Computed values

Cu$_{5}$Nb (space group P6$_{3}$22) / PET-MAD-S 1.6 (machine-learned potential) / volume per atom: 12.7 A^3/atom
SiGe (space group Imm2) / DFT (r2SCAN) / bulk modulus K: 85 GPa
zinc-blende AlP, (001) biaxial strain, ε = -2% / DFT (PBE) / volume per atom: 20.7 A^3/atom
CoFe$_{2}$Mn (space group R$\bar{3}$m), -2% [11$\bar{2}$0] uniaxial strain / DFT (PBE) (remark: doubtful) / electronic DOS in a window of about ±0.2 eV centered on the Fermi energy: 1.339 states/eV per atom / average Fermi velocity: 2.800 10⁵ m/s / spin polarisation in the vicinity of the Fermi level: -12.26 % / highest spin moment of any atom: 1.768 μB / strain energy: 3.365 meV atom⁻¹ / tension-positive uniaxial stress: -5.199 GPa
CaPbC2O6 (space group R-3) / PBE0@PBE / computed minimum direct energy gap: 6.683 eV
MoSe$_{6}$Te$_{2}$W$_{3}$, isolated sheet, uniaxially strained in-plane by -1%, normal to a shortest lattice vector / DFT (PBE) (remark: doubtful) / EA: 3.38 eV
In2Al2S3Se (space group Pm), +0.75% biaxial strain in the (010) plane / DFT (PBEsol) / length of lattice vector a: 4.572 Å / unit-cell parameter b: 3.787 Å / length of lattice vector c: 10.37 Å / volumetric mass density: 4.244 g/cm3 / mean nearest-neighbour distance: 2.446 Å / min. Se–1NN distance: 2.641 Å
CdSe$_{3}$Zn$_{2}$ (space group Cmc2$_{1}$) / DFT (PBE) / volume per atom: 25.5 A^3/atom
antiperovskite Fe$_{3}$MnN / DFT (PBEsol) / spin polarisation in the vicinity of the Fermi level: -13.15 % / highest spin moment of any atom: 3.510 μB
TiReS2Se2 (space group R3m) / optB88-vdW / volume per atom: 20.0 A^3/atom
SnGe3Te4 (space group C2/m) / DFT (PBEsol) / ΔE$_{f}$: -0.14 eV/atom
CO$_{2}$ (space group P6$_{2}$22), under 9 GPa pressure / DFT (PBEsol) / volume per atom: 7.8 A^3/atom [measured: CO2 (Pa-3) at ambient pressure: volume 14.82 Å³/atom (150 K, diffraction)]
AgAlCoTi (space group P4mm) / MACE-MPA-0 (machine-learned potential) / bulk modulus K: 124 GPa
Fe$_{2}$W Laves phase / DFT (PBE) (remark: doubtful) / volume per atom: 12.2 A^3/atom
Co$_{3}$GeRuSi$_{3}$ (space group R3), (0001) biaxial strain, ε = +0.75% / DFT (PBEsol) (remark: doubtful) / strain perpendicular to the (0001) plane: -0.618 %
BaO$_{6}$PbZr$_{2}$ (space group P4mm) / PBEsol+U / computed band-gap energy: 3.06 eV
Ga$_{4}$In$_{2}$S$_{3}$Se$_{3}$, isolated sheet, uniaxially strained by +6% along a shortest lattice vector, transverse dimensions unchanged / DFT (PBE) / electron effective mass: 0.19 m_e
Ni$_{2}$RuSi$_{6}$ (space group P$\bar{3}$m1), (0001) biaxial strain, ε = +2.4% / DFT (PBEsol) / length of lattice vector a: 3.945 Å / length of lattice vector c: 9.374 Å / volumetric mass density: 5.086 g/cm3 / mean nearest-neighbour distance: 2.359 Å / min. Si–1NN distance: 2.317 Å / maximum first-shell Si–neighbour separation r$_{max}$: 2.818 Å
Cd$_{4}$SeTe$_{3}$ (space group P$\bar{4}$3m) / DFT (LDA) / volume per atom: 31.1 A^3/atom
ZnSnN2 (space group Ima2) / PET-OMat-S+D3(BJ) (machine-learned potential) / volume per atom: 13.6 A^3/atom
Ge$_{2}$Pd$_{6}$Si (space group P$\bar{6}$), +1.5% biaxial strain parallel to (0001), zero out-of-plane strain / DFT (r2SCAN) / electronic DOS in a window of about ±0.2 eV centered on the Fermi energy: 0.216 states/eV per atom
GeBi4Te7 (space group P-3m1), +2% biaxial strain in the (0001) plane / rev-vdW-DF2 (remark: doubtful: the gap is so narrow that the bands may be inverted) / hole effective mass (harmonic mean over directions): 0.080 m_e
HfSnO4 (space group Cmmm) / DFT (PBEsol) / length of lattice vector a: 6.774 Å / unit-cell parameter b: 6.825 Å / length of lattice vector c: 3.195 Å / volumetric mass density: 8.122 g/cm3 / mean nearest-neighbour distance: 2.073 Å
Ge$_{2}$O$_{8}$SiSn (space group P$\bar{1}$), (001) biaxial strain, ε = -0.5% / DFT (PBEsol) / volume per atom: 9.9 A^3/atom
PtSbS3 (space group C2/m) / rev-vdW-DF2 / volume per atom: 21.0 A^3/atom
As$_{2}$CaCd$_{2}$ (space group P$\bar{3}$m1) / DFT (r2SCAN) / volume per atom: 24.2 A^3/atom [measured: volume 23.99 Å³/atom (diffraction)]
Mn$_{8}$O$_{17}$Rb$_{2}$ (space group C2/m) / PBE+U / highest spin moment of any atom: 3.430 μB
AlAsBN (space group P$\bar{6}$m2), at the lattice parameters of AlBNP / r²SCAN+D3(BJ) / computed band-gap energy: 0.75 eV
Cd2Zn3S3Se2 (space group R3m) / DFT (LDA) / electron effective mass: 0.11 m_e
rock-salt CrN (space group Fm-3m), -3% uniaxial strain along [111] / DFT (r2SCAN) (remark: not the ground state) / magnetization M: 1.45 μ_B/atom
double perovskite Ca$_{2}$O$_{6}$SiTi, (001) biaxial strain, ε = +1.5% / PET-OMat-S (machine-learned potential) / strain energy: 5.106 meV atom⁻¹ / direction-averaged in-plane stress σ$_{ip}$ (positive for tension): 5.107 GPa
GeHfNi (space group F$\bar{4}$3m) / DFT (PBEsol) / hole effective mass (harmonic mean over directions): 0.536 m_e / G$_{H}$: 90.18 GPa / VRH Young's modulus: 227.6 GPa / elastic stiffness coefficient c$_{11}$: 274.8 GPa / elastic stiffness coefficient c$_{12}$: 101.7 GPa